PBEsol gives K1 La1 O6 Ti2 (space group C2/m) (uniaxial strain ε = -1% along [010]) a mean atomic volume of 16.5 Å³ per atom. r²SCAN gives C1 Hf3 N3 Zr1 (space group Amm2) a mean atomic volume of 11.9 Å³ per atom. HSE06+D3(BJ) predicts that ordered Al0.5In0.5SiS3 (space group Cm) has a mean atomic volume of 20.0 Å³ per atom. PET-OMAD-S (machine-learned potential) gives α-Sn (space group Fd-3m) a mean atomic volume of 34.8 Å³ per atom. In the lab, it shows a volume of 34.19 Å³/atom (diffraction). MS2 predicts that Ge1 Nb1 Si3 W1 (space group P4/mmm) has a mean atomic volume of 14.3 Å³ per atom. PBEsol gives Al2 Mg1 Ti5 (space group Cmmm) a mean atomic volume of 16.6 Å³ per atom. r2SCAN+D3(BJ) predicts that Al2Te5 (space group Cmc21) (-1% biaxial strain in the (001) plane) has a mean atomic volume of 32.4 Å³ per atom. PBEsol gives Be1 N2 Pb1 (space group I-42d) a mean atomic volume of 11.8 Å³ per atom.